Computed values

With RPBE, we obtain for 1T-ZrSe2 (P-3m1) (remark: it relaxed far from the starting structure) a formation enthalpy of -1.33 eV atom⁻¹. When LuN (Fm-3m) is measured, the formation enthalpy is -72.2 kcal/mol (NaCl type). Calculations on LuN (Fm-3m) with r²SCAN+rVV10 yield a formation enthalpy of -2.16 eV atom⁻¹. As measured, HfMn2 (P63/mmc) has a formation enthalpy of -61 kJ/mol (give or take 0.021, by direct synthesis calorimetry). Calculations on C14 HfMn2 with r²SCANh yield a formation enthalpy of -0.08 eV atom⁻¹. Experimentally, Zn3P2S8 (P-4n2) has a band gap of 3.12 eV (optical). With HSE06 with spin-orbit coupling, we obtain for Zn3P2S8 (P-4n2) (at the r²SCAN equilibrium geometry) a computed smallest direct band-gap energy Eg,dir of 3.46 eV.